{"compound": "Bi3SbS3Te3", "system": "neutral sulfur vacancy (next to 5 Bi and 1 Sb) in a sheet, 20-atom cell", "method": "RPBE", "remark": "doubtful", "ionization potential [eV]": 4.70}
{"compound": "La3SiI5", "space_group": "P-1", "system": "(1 0 0) surface plane, 7.8 Å film", "method": "GGA-PBEsol", "remark": "doubtful", "work function [eV]": 3.27}
{"compound": "LiH2OCl", "space_group": "Cmcm", "experiment": "volume 11.26 Å³/atom (173 K, diffraction)", "method": "GGA-PBEsol", "volume [Å³/atom]": 10.7}
{"compound": "In4Se3S", "space_group": "Pmn21", "system": "2D sheet, 2 layers", "method": "r²SCAN+D4", "remark": "doubtful", "electron affinity [eV]": 4.54}
{"compound": "TiGaCl6", "space_group": "R3", "system": "2D sheet, 2 layers", "method": "HSE", "magnetic moment [μB/atom]": 0.12}
{"compound": "InAl3AsSb3", "space_group": "R3m", "system": "mercury at the indium position, 1 in 4", "method": "HSE", "remark": "doubtful", "net spin moment of the cell [μB]": 0.000, "largest spin moment on one atom [μB]": 0.000}
{"compound": "TaSiC2", "space_group": "R3m", "system": "As substituting for C (next to 3 Si and 1 Ta), 1 in 14", "method": "GGA-PBEsol", "substitution energy [eV]": 0.31}
{"compound": "MgZn4S4O", "space_group": "Imm2", "method": "LDA", "remark": "doubtful: it includes the strain energy of another functional's geometry", "energy of mixing from MgZn4O5 and MgZn4S5 in the Imm2 structure [meV/atom]": -10.67}
{"compound": "IrPd", "space_group": "R-3m", "system": "(11-20) surface plane, 8.2 Å film", "method": "GGA-PBE", "density of states within about 0.2 eV of the Fermi level [states/eV per atom]": 1.472}
{"compound": "B19 MoIr", "space_group": "Pmma", "experiment": "volume 14.64 Å³/atom (diffraction)", "method": "PET-MAD-S 1.6 (machine-learned potential)", "volume [Å³/atom]": 14.8}
{"compound": "lonsdaleite (carbon)", "system": "(10-11) surface plane, 8.7 Å film, hydrogen-capped", "method": "GGA-PBE", "distance between the film's outermost nuclei other than H [Å]": 8.621, "shortest distance between two atoms other than H [Å]": 1.529}
{"compound": "Mg2Cd2ZnTe5", "space_group": "Cm", "system": "neutral tellurium vacancy (next to 1 Cd, 2 Mg and 1 Zn), 30-atom cell, from the pure elements", "method": "r²SCAN", "formation energy [eV]": 3.31}
{"compound": "HfWN2", "space_group": "P-6m2", "system": "(11-20) surface plane, 4.4 Å film", "method": "vdW-DF-cx", "calculated band gap [eV]": 0.00}
{"compound": "GeSiO4", "space_group": "P21", "system": "(0 0 1) surface plane, 7.0 Å film", "method": "RPBE", "ionization potential [eV]": 7.91}
{"compound": "In3GaTeSe3", "space_group": "P3m1", "system": "neutral selenium vacancy (site 3 of 3), 32-atom cell, from the pure elements", "method": "PBE+D3(BJ)", "remark": "doubtful", "formation energy [eV]": 2.34}
{"compound": "InGa3Se2S2", "space_group": "P3m1", "system": "neutral Se vacancy (site 2 of 2), 32-atom cell, from the pure elements", "method": "GGA-PBE", "remark": "doubtful: it includes the strain energy of another functional's geometry", "formation energy [eV]": 2.54}
{"compound": "SrAlGe", "space_group": "P-6m2", "system": "(11-20) surface, 8.6 Å film", "method": "GGA-PBEsol", "density of states within about 0.2 eV of the Fermi level [states/eV per atom]": 0.541}
{"compound": "HfSn3Se8", "space_group": "P2/m", "method": "PBE+D3(BJ)", "lattice constant a [Å]": 6.038, "lattice constant b [Å]": 3.802, "lattice constant c [Å]": 13.28}
{"compound": "PdAs2", "space_group": "I4/mmm", "method": "r²SCAN+rVV10", "calculated band gap [eV]": 0.00}
{"compound": "Ti6Ir7Al16", "space_group": "Fm-3m", "system": "zirconium at the titanium position, 1 in 6", "method": "LAK", "density of states within about 0.4 eV of the Fermi level [states/eV per atom]": 0.437}
{"compound": "Cd2AsPSe6", "system": "2D sheet", "method": "HSE06@PBE", "remark": "doubtful", "electron affinity [eV]": 4.11}
{"compound": "CuO", "space_group": "P42/mmc", "method": "GGA-PBE", "density of states within about 0.4 eV of the Fermi level [states/eV per atom]": 0.581}
{"compound": "MnIrSi", "space_group": "Pnma", "method": "GGA-PBEsol", "magnetic moment [μB/atom]": 1.07}
{"compound": "CrTaN2", "space_group": "Cm", "method": "GGA-PBEsol", "remark": "not the ground state", "volume [Å³/atom]": 10.9}
{"compound": "Zn2Ge2AsP3", "space_group": "C2", "method": "PET-OMat-S (machine-learned potential)", "transverse speed of sound in a polycrystal [km/s]": 3.260, "elastic Debye temperature [K]": 388.4}
{"compound": "SnGeSeTe", "space_group": "R3m", "method": "LDA", "shear modulus (Hill average) [GPa]": 30.73, "Young's modulus (Hill average) [GPa]": 75.32, "elastic constant C11 [GPa]": 102.6, "elastic constant C12 [GPa]": 23.33}
{"compound": "Ni2PtPd3Si3", "space_group": "Amm2", "method": "PET-OMat-S (machine-learned potential)", "bulk modulus [GPa]": 173}
{"compound": "MnPtSb", "space_group": "F-43m", "system": "(1 1 0) surface plane, 4.4 Å film", "method": "r²SCAN+rVV10", "density of states within about 0.2 eV of the Fermi level [states/eV per atom]": 0.697, "spin polarisation near the Fermi level [%]": 34.39, "largest spin moment on one atom [μB]": 4.229}
{"compound": "Mg3Cd", "system": "(111) film, about 13 Å thick, with Li for the outermost Cd", "method": "GGA-PBEsol", "work function [eV]": 3.83}
{"compound": "4H-NbSe2", "space_group": "P-6m2", "system": "sheet, 3 layers", "method": "PBE+D3(BJ)", "density of states within about 0.2 eV of the Fermi level [states/eV per atom]": 0.862}
{"compound": "Mg8ZnCdO10", "space_group": "C2/m", "method": "GGA-PBE", "hole mass (harmonic mean over directions) [m_e]": 2.086, "energy of mixing from Mg4ZnO5 and Mg4CdO5 in the Immm structure [meV/atom]": 1.848}
{"compound": "KMo2AgC2", "space_group": "P-6m2", "system": "neutral carbon vacancy, 24-atom cell", "method": "LDA", "density of states within about 0.4 eV of the Fermi level [states/eV per atom]": 0.677}